Within HSE, W₂PbRaO₈ in C2 is found to have a computed band gap of 5.08 eV.
Within r2SCAN+rVV10, GeICl in P6₃mc is found to have a formation energy of -0.58 eV/atom.
calcium stannate in R-3 (carriers: electrons) was studied in PBEsol, with the gap widened to HSE06's, where its electronic permittivity with the gap widened to HSE06's equals 3.5 and its static permittivity with the gap widened to HSE06's equals 10.9.
Within r²SCAN, Ti₂NaN₃ in Cmcm is found to have a mean electron effective mass of 0.20 m_e.
Within r2SCAN+rVV10, IrY₃Br₃ in P2₁/m is found to have a density of 5.81 g/cm³, an energy above competing phases of -8 meV/atom, a cohesive energy of 5.16 eV/atom and a states at Fermi level of 0.38 per eV per atom.
Within HSE, TlCs₂I₃ in P-3m1 is found to have a computed band gap of 3.83 eV.
cesium tribromide in R-3m was studied in r²SCAN, where its net magnetic moment equals 0.00 μB/atom.
Within r2SCAN+rVV10, klockmannite copper(II) selenide in P6₃/mmc is found to have a density of 6.04 g/cm³, a cohesive energy of 3.58 eV/atom and a states at Fermi level of 0.28 per eV per atom. When it is measured, the density is 5.99 g/cm³ (298 K) and the cohesive energy is 603 kJ/mol (heats of formation).
InPdY in P-62m was studied in linear response in r2SCAN, where its electron-phonon coupling λ equals 0.75.
Within r2SCAN+rVV10 with independent particles and HSE06's gap, where absorption reaches 1 per μm, Sn₂Cs₃Br₉ in P6₃mc (remark: by direct transitions alone, 0.51 eV above the indirect gap) is found to have a photon energy at which absorption reaches 1 per μm of 1.48 eV.
In₂GeP₂ in R3m was studied in r²SCAN, where its net magnetic moment equals 0.00 μB/atom.
Co₆TiSc in Fm-3m was studied in r²SCAN, where its formation energy equals -0.08 eV/atom.
TaKTe₃ in P6₃/mmc was studied in r2SCAN+rVV10, where its width of the hyperbolic range of photon energy equals 0.00 eV, its chroma C* equals 20, its lightness L* equals 61, its redness a* equals 14, its yellowness b* equals 14 and its least plasma energy over polarisations equals 1.43 eV.
sodium dithiophosphate in Cm was studied in r2SCAN+rVV10, where its net magnetic moment equals 0.00 μB/atom.
WNbKO₆ in Ima2 was studied in HSE, where its computed least direct gap equals 4.75 eV and its density equals 4.84 g/cm³.
gallium fluoride in Fd-3m was studied in r²SCAN, where its net magnetic moment equals 0.00 μB/atom.
InNdS₂ in Fd-3m was studied in HSE (remark: 4f levels left out), where its computed least direct gap equals 1.83 eV.
SnPtRh in Pnma (element: Sn) was studied in PBEsol, harmonic, where its lowest optical phonon at Γ (negative if imaginary) by PBEsol equals 51 cm⁻¹, its highest phonon at Γ without the LO shift by PBEsol equals 208 cm⁻¹, its lowest phonon among the waves that double the cell (negative if imaginary) by PBEsol equals 30 cm⁻¹, its most imaginary phonon (negative, or 0 if there is none) by PBEsol equals 0 cm⁻¹, its top of the phonon spectrum by PBEsol equals 217 cm⁻¹ and its mean phonon frequency by PBEsol equals 129 cm⁻¹.
LiBr3·2H2O in P1 was studied in r²SCAN, where its electronic permittivity equals 3.13.
WO3 in P63cm was studied in r²SCAN (remark: without LO-TO splitting), where its highest zone-center phonon frequency equals 1055 cm-1.
demicheleite-(Cl) (BiSCl) in Pnma was studied in HSE, where its computed least direct gap equals 2.68 eV. When BiSCl (Pnma) is measured, the band gap is 1.89 eV (experimental value quoted from Springer Materials).
Within r²SCAN, LaCaSi₂H₂ in Amm2 is found to have a net magnetic moment of 0.00 μB/atom.
Ca₅Na₂I₁₂ in C2/m was studied in DD-r2SCANH with spin-orbit coupling, where its computed band gap equals 5.75 eV.
AuGe₂Te₃ in P-3m1 was studied in r²SCAN, where its computed band gap equals 0.00 eV.